Calculated properties

AlBNP (P3m1) | DFT (LDA) | average volume per atom 13 Å^3/atom
γ-GaSe (R3m, no. 160), +1.2% biaxial strain in the (0001) plane | r2SCAN+D3(BJ) | average volume per atom 25 Å^3/atom [measured: unstrained GaSe (P63/mmc): volume = 24.24 Å³/atom (diffraction)]
titanium silicide TiSi (Cmmm, no. 65), +4.5% biaxial strain in the (010) plane | DFT-PBEsol | average volume per atom 14 Å^3/atom
CuHg₃ intermetallic (I4/mmm, no. 139) | DFT-PBEsol | average volume per atom 19 Å^3/atom
platinum palladium nickel silicide PtPd₂NiSi₄ (Pm, no. 6), +1.5% biaxial strain in the (001) plane | DFT (LDA) | average volume per atom 14 Å^3/atom
ordered In₀.₅Ga₀.₅As₀.₅Sb₀.₅ (Pmm2, no. 25), +1.2% biaxial strain in the (001) plane | DFT-PBE | average volume per atom 30 Å^3/atom
Pb₂CGe (P3m1, no. 156) | DFT (LDA) | average volume per atom 23 Å^3/atom
GeGa₄Te₇ (P3̄m1, no. 164) | rev-vdW-DF2 | average volume per atom 27 Å^3/atom
defect chalcopyrite ZnGa₂Se₄ | DFT-r2SCAN | average volume per atom 24 Å^3/atom
tin vanadium germanide SnVGe₂ (P4̄m2, no. 115) | PET-OMat-S (machine-learned potential) | average volume per atom 26 Å^3/atom
barium zirconium tin oxide Ba₂ZrSnO₆ (P4/mmm, no. 123), P4/mmm order with 33% unlike pairs | PET-OMat-S (machine-learned potential) | average volume per atom 15 Å^3/atom
Mn2HgPb (P4/mmm) | DFT-PBE (remark: not the ground state) | average volume per atom 20 Å^3/atom
ordered Si₀.₇₅Ge₀.₂₅O₂ (P1, no. 1) | DFT-r2SCAN | average volume per atom 18 Å^3/atom
IrAgCd₄Al₂ intermetallic (R3m, no. 160) | PET-OMat-S (machine-learned potential) | average volume per atom 21 Å^3/atom
tetragonal InTe, -2.25% uniaxial strain along [110] | vdW-DF-C09 | average volume per atom 31 Å^3/atom [measured: unstrained InTe (Fm-3m): volume = 29.22 Å³/atom (diffraction)]
titanium niobium germanide Ti₅Nb₅Ge₆ (Amm2, no. 38), +1.2% uniaxial strain along [100] | DFT-PBEsol | average volume per atom 17 Å^3/atom
yttrium lutetium fluoride YLu₂F₉ (P3̄m1, no. 164), +1% uniaxial strain along [11-20] | SevenNet-l3i5 (machine-learned potential) | average volume per atom 14 Å^3/atom
Si₂GeO₆ (C222, no. 21) | DFT-PBEsol (remark: doubtful) | average volume per atom 15 Å^3/atom
Ge₆SSe₂Te₃ (C2/m, no. 12), at 6 GPa | PET-OMat-S (machine-learned potential) | average volume per atom 22 Å^3/atom
ordered Ta₀.₂Nb₀.₈C (R3̄m, no. 166), +4.5% biaxial strain in the (0001) plane | PET-OMAD-S (machine-learned potential) | average volume per atom 12 Å^3/atom
lead tin telluride Pb₃SnTe₄ (P4/mmm, no. 123) | DFT-r2SCAN | average volume per atom 34 Å^3/atom
ordered Sn₀.₂₅Si₀.₇₅O₂ (Cmmm, no. 65) | rigid-ion Morse (force field) | average volume per atom 9 Å^3/atom
Co₂Al₅ intermetallic (P6₃/mmc, no. 194), -3% biaxial strain in the (0001) plane | DFT-r2SCAN | average volume per atom 13 Å^3/atom [measured: unstrained Co2Al5 (P63/mmc): volume = 13.67 Å³/atom (diffraction)]
LaLi intermetallic (Pm3̄m, no. 221) | DFT-PBEsol | average volume per atom 28 Å^3/atom
rubidium lanthanum tantalum oxide RbLaTa₂O₇ (P4/mmm, no. 123) | PET-OMAD-S (machine-learned potential) | average volume per atom 15 Å^3/atom
platinum antimonide PtSb (Fm3̄m, no. 225) | DFT-PBEsol | average volume per atom 20 Å^3/atom [measured: PtSb (P63/mmc): volume = 20.10 Å³/atom (diffraction)]
TaNiAl₂ intermetallic (I4̄m2, no. 119), -3% uniaxial strain along [001] | optB86b-vdW | average volume per atom 14 Å^3/atom
PrMnPb intermetallic (Pnma, no. 62) | DFT-PBE | average volume per atom 26 Å^3/atom
Cu₄Al₃ intermetallic (C2/m, no. 12), -2% biaxial strain in the (001) plane | EAM (force field) | average volume per atom 13 Å^3/atom
RbO4I (F-43m) | MACE-MPA-0 (machine-learned potential) | average volume per atom 25 Å^3/atom [measured: RbO4I (I41/a): volume = 19.04 Å³/atom (diffraction)]
magnesium vanadium nitride Mg₄VN₄ (P4̄3m, no. 215) | MACE-MPA-0 (machine-learned potential) | average volume per atom 12 Å^3/atom
W3MoO12 (Cm) | CHGNet 0.3.0 (machine-learned potential) | average volume per atom 15 Å^3/atom